crystal, symmetry, system, observed, functional, remark, result
cubic PtFe, Pm-3m, in the unit cell of CoFe, -, EAM (force field), without LO-TO splitting, top optical phonon 276 cm-1
monoclinic CdPbSi2O7, C2, -, -, SevenNet-0 (machine-learned potential), -, lowest optical phonon at the zone centre (negative if imaginary) 52.23 cm⁻¹
MgCd4ZnS6, P3m1, "+2.4% biaxial strain in the (10-10) plane, other dimensions held", -, GGA-PBEsol, -, "hole mass (harmonic mean over directions) 0.427 m_e; energy relative to the unstrained cell 10.41 meV/atom; mean in-plane stress, positive in tension 3.074 GPa"
WSSe, P-3m1, P-3m1 order with 14% unlike pairs, "WSSe (P3m1): optical gap = 1.89 eV (film, 1 layer, 4 K, reflectance contrast and photoluminescence)", PBE+D3(BJ), -, computed band gap 0.25 eV
monoclinic GeSi11, C2, -, -, r²SCAN, -, shortest distance from Ge to its first shell of neighbours 2.393 Å; longest distance from Ge to its first shell of neighbours 2.396 Å
fluorite-type PtAl2, Fm-3m, -, volume = 17.20 Å³/atom (diffraction), r²SCAN, -, volume 17.2 Å³/atom
WMo2VS8, P-6m2, -, -, r²SCAN, -, net moment 0.08 μB/atom
orthorhombic NbWTi2O8, Immm, -, -, vdW-DF-cx, -, volume 11.0 Å³/atom
monoclinic ZrPtS4, P2/m, "biaxial ε_∥ = -3%, (100) plane", -, GW (G0W0@PBE), "doubtful: the step to a band edge, which was taken from another method's bands, may not hold here", computed smallest direct gap 1.329 eV
IrPtNi2Si4, Pm, -, -, LDA (VWN), -, density of states within about 0.2 eV of the Fermi level 0.279 states/eV per atom
orthorhombic Ga3AlP2Sb2, Amm2, -, -, PBE+D3(BJ), -, energy of formation -0.21 eV/atom
TiIr3O8, C2/m, +2.4% uniaxial strain along [010], -, GGA-PBE, -, volume 11.0 Å³/atom
monoclinic Ge2SSe3, C2, -1.6% uniaxial strain parallel to [001], -, GGA-PBE, -, lattice constant a 11.15 Å; lattice constant b 6.038 Å; lattice constant c 5.857 Å; density 4.046 g/cm³; mean distance to the nearest neighbour 2.330 Å; shortest distance from Ge to its first shell of neighbours 2.263 Å
tetragonal Y4Pd4SiBi, P4/m, -, -, PET-OMAD-S (machine-learned potential), -, elastic constant C44 35.85 GPa
CuC5N3H4S, P21, -, -, PBE+D3, -, mean electron mass 4.69 m_e
tetragonal HfSnO4, P-4m2, -, -, MACE-MPA-0 (machine-learned potential), -, volume 11.5 Å³/atom